DFT results

1. tetragonal Sc₂CoIn in P4/mmm, biaxially strained by -1.5% in the (100) plane: r²SCAN (remark: without LO-TO splitting) top zone-centre optical mode 273 cm⁻¹
2. monoclinic In₃GaSe₃S in Cm, +1.5% uniaxial deformation along [001], cell otherwise fixed: rVV10 (remark: without LO-TO splitting) top zone-centre optical mode 259 cm⁻¹
3. tetragonal In₅P₃As₂ in I4̄m2: r²SCAN formation energy per atom -0.4 eV/atom
4. tetragonal Ti₂NiAu in P4mm: SevenNet-0 (machine-learned potential) compression modulus 143 GPa
5. SrAl2O4 in Pnma: HSE volume 10 Å^3/atom [measured: SrAl2O4 (P21): volume 13.71 Å³/atom (diffraction)]
6. orthorhombic Ir₂Pt in Immm, same cell size and shape as Ir₂Ni: r²SCAN lowest zone-center optical phonon frequency (negative if imaginary) 143.4 cm⁻¹, EPC constant λ 0.348, electronic mean free path ℓ at 300 K 9.546 nm
7. Pt in Fm-3m: GGA-PBEsol average DOS within approximately ±0.2 eV of the Fermi level 1.790 states/eV per atom, mean Fermi velocity ⟨v_F⟩ 4.316 10⁵ m/s, Drude plasma energy ħω_p averaged over directions 8.908 eV, (ρλ)_avg over directions 3.433 10⁻¹⁶ Ω m² [measured: plasma energy 6.6 eV (300 K, infrared Drude fit)]
8. trigonal CuNiIn₃ in P3m1: PET-OMat-S (machine-learned potential) lowest zone-center optical phonon frequency (negative if imaginary) 83.09 cm⁻¹